bcc Fe, Ni on a lattice site, 12.5% Ni | DFT-LDA | D(E) averaged from about 0.4 eV below to about 0.4 eV above EF: 1.062 states/eV per atom | degree of spin polarisation around EF: -12.38 % | total spin moment per cell: 17.48 μB | maximum spin magnetic moment on a single atom: 2.478 μB
Al4PAs3 (Pmm2), neutral antisite Al on the P sublattice, under -2.4% of biaxial strain in the (001) plane, 32-atom cell | r²SCAN (remark: doubtful) | total spin moment per cell: 0.078 μB
ZrPtSi (010) (Pnma), 5.9 Å film | GGA-PBE | work function Φ: 4.40 eV
NiClI (R3m), isolated sheet, 2 layers | DFT-LDA (remark: doubtful) | energy of cleavage: 0.76 J m⁻²
cubic SrTiO3 (Pm-3m), neutral Ti vacancy, 40-atom cell | DFT-LDA (remark: doubtful: the moment doesn't fit the electron count, so bands are partly filled on this k-mesh) | total spin moment per cell: 3.336 μB | maximum spin magnetic moment on a single atom: 0.353 μB
orthorhombic perovskite CaRuO3 (100), 5.5 Å film | r²SCAN | work function Φ: 4.69 eV
zinc-blende GaAs (F-43m), (110) surface, 8.0 Å film | HSE06@PBE | theoretical band-gap energy: 1.58 eV [experimental value: bulk GaAs (sphalerite, F-43m): band gap 1.43 eV (at Γ)]
ZrTiSi2 (P21/m), under +1% of biaxial strain in the (100) plane (on the ordered crystal's own axes) | GGA-PBE | cell length a: 5.156 angstrom | cell parameter along the b axis: 3.761 angstrom | length of lattice vector c: 6.879 angstrom
InGaS2 (100) (Pmn21), 5.7 Å film | GGA-PBEsol | electron affinity: 4.75 eV
GeSi2 (Imm2), neutral interstitial Cu, 30-atom cell, Ge-rich | SevenNet-0 (machine-learned potential) | E_form: 0.66 eV
NbS2I2, Te substituting for I in a sheet, 25% Te | GGA-PBEsol (remark: doubtful: the moment doesn't fit the electron count, so bands are partly filled on this k-mesh) | total spin moment per cell: 0.875 μB | maximum spin magnetic moment on a single atom: 0.256 μB
FeCo2Pt3 (110) (P4/mmm), 7.5 Å film | GGA-PBEsol | work function Φ: 5.14 eV
MgIn (110) (P4/mmm), 11.6 Å film | GGA-PBEsol | work function Φ: 3.98 eV
In2AlPAs2 (010) (Cm), 4.1 Å film | DFT-LDA | ionisation energy: 5.55 eV
cubic Laves phase HfMo2, Hf-site Nb, 1 in 8 | r²SCAN | D(E) averaged from about 0.4 eV below to about 0.4 eV above EF: 0.515 states/eV per atom
BaSr2Hf3O9 (P4/mmm), neutral Hf vacancy (site 1 of 2), 30-atom cell, from the pure elements | GGA-PBEsol | E_form: 17.18 eV
Hg2ZnTe3, (010) film, about 13 Å thick ({110} on the underlying cubic axes), with S for the outermost Te | DFT-LDA | ⟨dNN⟩: 2.513 angstrom | vertical height h between the lowest and highest atoms: 10.40 angstrom | nearest-neighbour distance from a substitution site to the rest of the slab: 2.269 angstrom
Sn2Ge3SiN8 (Cm) | GGA-PBEsol | theoretical largest gap near EF: 1.132 eV | theoretical energy separation between the highest filled and lowest empty states: 1.132 eV
GaAl2InO6 (R3) | GGA-PBEsol | formation energy from the elements: -2.43 eV per atom
ZnCd3S3Se (Amm2) | r²SCAN | bulk elastic modulus: 61 GPa
Ga2Al3As4Sb (11-20) (R3m), 8.2 Å film | optB88-vdW | ionisation energy: 5.20 eV
Li2CdSnGe2 (R3m), neutral Cd vacancy, 24-atom cell, from the pure elements | GGA-PBEsol | E_form: 1.56 eV
MgCdTe2 (11-20) (R3m), 9.3 Å film | GGA-PBE | theoretical band-gap energy: 1.86 eV
berndtite (SnS2) (P-3m1), isolated sheet, 2 layers | HSE03 | theoretical smallest valence-to-conduction band gap at the same k-point: 2.379 eV [experimental value: bulk SnS2 (P-3m1): smallest direct gap 2.88 eV (optical measurement)]